{"formula": "Cs4LiAgV2O8", "sg": "Cm", "xc": "DFT (PBEsol)", "volume [Å³ per atom]": 19.3}
{"formula": "TiTaSi2", "sg": "P-6m2", "xc": "DFT (PBEsol)", "lattice constant a [Å]": 2.907, "lattice constant c [Å]": 8.265, "density [g/cm³]": 7.822, "mean distance to the nearest neighbour [Å]": 2.648, "shortest distance from Ta to its first shell of neighbours [Å]": 2.691, "longest distance from Ta to its first shell of neighbours [Å]": 2.907}
{"formula": "rubidium lithium sulfide RbLiS₂", "sg": "P3m1, #156", "xc": "PET-OMat-S (machine-learned potential)", "remark": "without LO-TO splitting", "highest zone-center phonon [cm⁻¹]": 458}
{"formula": "GeSi₄C", "sg": "Imm2, #44", "xc": "PET-OMat-S (machine-learned potential)", "bulk modulus [GPa]": 101}
{"formula": "yttrium gallium nitride YGaN₂", "sg": "P-3m1, #164", "xc": "PW91", "electron effective mass [electron masses]": 0.25}
{"formula": "L12 PtFe₃", "measured": "volume = 12.97 Å³/atom (diffraction)", "xc": "revPBE", "volume [Å³ per atom]": 13.4}
{"formula": "Sb3GaSe4Te2", "case": "sheet, +1.5% biaxial strain in its plane", "xc": "DFT (PBE)", "energy relative to the unstrained cell [meV/atom]": 1.648, "mean in-plane stress, positive in tension [N/m]": 0.566}
{"formula": "antifluorite K₂Se", "measured": "volume = 37.69 Å³/atom (diffraction)", "xc": "r2SCAN meta-GGA", "volume [Å³ per atom]": 37.7}
{"formula": "Ta2O5", "sg": "Pmmn", "measured": "Ta2O5 (Amm2): band gap = 4.0 eV (powder, diffuse reflectance)", "xc": "BLYP", "calculated smallest direct gap [eV]": 2.974}
{"formula": "indium gallium selenide In₅GaSe₆", "case": "2D sheet", "xc": "DFT (PBE)", "remark": "doubtful", "electron affinity [eV]": 4.49}
{"formula": "Li2ZrMoO6", "sg": "R3", "case": "at 7.5 GPa", "xc": "DFT (PBE)", "lattice constant a [Å]": 5.102, "lattice constant c [Å]": 13.78, "density [g/cm³]": 4.765, "mean distance to the nearest neighbour [Å]": 1.911, "shortest distance from Zr to its first shell of neighbours [Å]": 1.987, "longest distance from Zr to its first shell of neighbours [Å]": 1.987}
{"formula": "Fe₂Pt₂Pd₃ intermetallic", "sg": "I4/mmm, #139", "xc": "DFT (PBE)", "spin polarisation near the Fermi level [%]": -28.27, "largest spin moment on one atom [μB]": 2.885}